First-principles data

In the lab, unstrained TiO2 (I41/amd) shows a volume of 11.37 Å³/atom (298 K, diffraction). With r2SCAN, we obtain for anatase TiO2 (space group I41/amd, No. 141) ((001) plane strained biaxially by +1.5%) a volume per atom of 11.5 A^3/atom.

Calculations on Ni3Al2 (space group P4/mmm, No. 123) ((001) plane strained biaxially by +2.25%) with PBEsol yield a volume per atom of 11.6 A^3/atom.

Calculations on RhCuAl4 (space group I422, No. 97) (ε_[001] = +1.2%, uniaxial) with PBEsol yield a volume per atom of 15.0 A^3/atom.

Calculations on AuZn2 (space group Fm-3m, No. 225) with PBEsol yield a volume per atom of 17.9 A^3/atom.

Calculations on CdZnS2 (space group P-4m2) (+1.5% biaxial strain in the (001) plane) with MACE-MPA-0 (machine-learned potential) yield a volume per atom of 23.3 A^3/atom.

Calculations on In6P5As (space group C222, No. 21) with PET-OMAD-S (machine-learned potential) yield a volume per atom of 25.9 A^3/atom.

With PET-MAD-S 1.6 (machine-learned potential), we obtain for ordered YIn0.5Ga0.5S3 (space group P-6m2, No. 187) (external pressure of 1.5 GPa) a volume per atom of 23.2 A^3/atom.

With r2SCAN, we obtain for NbTi2Mo3N6 (space group P3m1) (at 2.5 GPa) a volume per atom of 9.9 A^3/atom.

With PBEsol, we obtain for GeSi5N8 (space group I-4) a volume per atom of 9.9 A^3/atom.

Calculations on GeSi3O8 (space group P3) (at 1.5 GPa) with r2SCAN yield a volume per atom of 15.5 A^3/atom.

Experimentally, unstrained BaTiO3 (R3m) has a volume of 12.83 Å³/atom (diffraction). With revPBE, we obtain for rhombohedral BaTiO3 (space group R3m) (-2% biaxial strain in the (0001) plane) a volume per atom of 13.4 A^3/atom.

With PBEsol, we obtain for ordered Ba0.5Sr0.5Hf0.5Ti0.5O3 (space group Pmmm, No. 47) (ε_[001] = +1.5%, uniaxial) a volume per atom of 13.2 A^3/atom.

With PBE, we obtain for ordered In0.25Ga0.25Al0.5P (space group R3m, No. 160) ((0001) plane strained biaxially by -3%) a volume per atom of 21.2 A^3/atom.

With PBEsol, we obtain for CoNi3 (space group P4/mmm, No. 123) a volume per atom of 10.5 A^3/atom.

Calculations on InAl2P3 (space group P3m1, No. 156) with MACE-MPA-0 (machine-learned potential) yield a volume per atom of 22.5 A^3/atom.

With PBEsol, we obtain for CaCo2S4 (space group Fd-3m) a volume per atom of 17.7 A^3/atom.